DFT results

PET-OMat-S (machine-learned potential) run on ordered Zr0.5Hf0.5C [P-6m2] finished: volume = 12.8 Å³ per atom
PBE run on wurtzite CdTe finished: theoretical band gap = 0.61 eV; vs experiment: CdTe (P63mc): band gap 1.47 eV (film, UV-Vis absorption)
PET-OMAD-S (machine-learned potential) run on Mg4AgPd3Sb4 [P-43m] finished: volume = 21.0 Å³ per atom
PET-OMAD-S (machine-learned potential) run on TiWTaAl [F-43m], lattice fixed to that of TiWMoAl (remark: without LO-TO splitting) finished: highest zone-center phonon = 343 cm⁻¹
PBEsol run on hexagonal CdS, 4 GPa finished: change in volume = -5.581 %
PET-OMAD-S (machine-learned potential) run on Hf2TaC3 [P-3m1] finished: lowest optical phonon at the zone centre (negative if imaginary) = 112.5 cm⁻¹
LDA run on Tl3VSe4 [I-43m] (remark: doubtful: it includes the strain energy of another functional's geometry) finished: formation energy = -0.42 eV per atom
PBEsol run on antifluorite Rb2Te [Fm-3m], [001] axis strained uniaxially by -3% finished: volume = 49.3 Å³ per atom
PBEsol run on 2H-ZnS, -3% strain along [0001], no Poisson relaxation finished: electron effective mass = 0.18 electron masses; vs experiment: unstrained ZnS (P63mc): electron mass 0.28 m_e (experimental value quoted from Madelung's 1992 compilation)
PBE run on rock-salt RbBr finished: Poisson's ratio (Hill average) = 0.274, longitudinal speed of sound in a polycrystal = 2.529 km/s, transverse speed of sound in a polycrystal = 1.411 km/s, elastic Debye temperature = 133.2 K; vs experiment: Poisson's ratio 0.297 (rock salt, single crystal, 300 K, Hill average of measured single-crystal constants, ultrasonic pulse), longitudinal speed of sound 2.58 km/s (B1, polycrystal), transverse speed of sound 1.37 km/s (B1, polycrystal), Debye temperature 131 K (calorimetric, low-temperature limit)
PBE run on hcp Cd [P63/mmc] finished: volume = 22.1 Å³ per atom; vs experiment: volume 21.59 Å³/atom (diffraction)
PET-OMat-S (machine-learned potential) run on CdZnSSe [P3m1] finished: mean lattice thermal conductivity at 300 K = 9.559 W/(m K), lattice thermal conductivity across the c axis at 300 K = 10.00 W/(m K), lattice thermal conductivity along the c axis at 300 K = 8.669 W/(m K), mean lattice thermal conductivity at 300 K with a single isotope of each element = 9.950 W/(m K)
PBE run on B2 RuSi, [110] axis strained uniaxially by -0.75% finished: lowest optical phonon at the zone centre (negative if imaginary) = 206.4 cm⁻¹
rSCAN run on TiSiC2 [P-4m2], (110)-plane biaxial strain: -2% finished: hole mass (harmonic mean over directions) = 1.216 m_e, energy relative to the unstrained cell = 6.749 meV/atom, mean in-plane stress, positive in tension = -4.632 GPa
PBEsol run on fluorite-type PtAl2 [Fm-3m], +2.4% biaxial strain in the (110) plane finished: density = 7.955 g/cm³, mean distance to the nearest neighbour = 2.553 Å, shortest distance from Pt to its first shell of neighbours = 2.553 Å, longest distance from Pt to its first shell of neighbours = 2.582 Å, strain normal to the (110) plane = -3.284 %; vs experiment: unstrained PtAl2 (Fm-3m): density 7.963 g/cm³ (X-ray)
PET-OMAD-S (machine-learned potential) run on TaSiC2 [R3m] finished: formation energy = 0.07 eV per atom